First-principles data

1. IrLa6O12 (#148), uniaxial [0001] strain of +1.6%: MACE-MPA-0+D3(BJ) (machine-learned potential) (remark: without LO-TO splitting) top zone-centre optical mode 580 1/cm
2. ordered Ca2MgSb0.5As0.5Bi (#8): evGW0@r2SCAN calculated band gap Eg 1.28 eV
3. Cu2Ni2Ge (#164): MS2 (remark: doubtful: it includes the strain energy of another functional's geometry) formation energy from the elements 0.03 eV/atom
4. HgPbSe2 (#160): TPSS average electron effective mass 0.33 m0
5. SnIn2Cu2Sb (#115): r2SCAN formation energy from the elements 0.02 eV/atom
6. Ca4ZnO5 (I4), +3.6% shear strain between [001] and [110]: rigid-ion Morse (force field) strain energy 2.627 meV/atom, shear stress 1.821 GPa
7. ordered In0.5Al0.5As0.5Sb0.5 (#25), (100) biaxial strain, ε = -1.2%: r2SCAN0 calculated minimum direct band gap 1.841 eV
8. BiSeI (bismuth selenide iodide) (#11): HSE06+D3(BJ) calculated band gap Eg 1.82 eV; vs expt.: BiSeI (Pnma): band gap = 1.3 eV (experimental value quoted from Springer Materials)
9. ordered Cd0.25Hg0.75Te (#121): PBEsol mean atomic volume 34.4 A^3/atom
10. Al4TaZr (#216): rev-vdW-DF2 (remark: doubtful: it includes the strain energy of another functional's geometry) formation energy from the elements -0.34 eV/atom
11. GaAlSe5 (#82): PBEsol static dielectric constant ε0 20.7
12. K2CsI3 (#164): vdW-DF2 (remark: without LO-TO splitting) top zone-centre optical mode 123 1/cm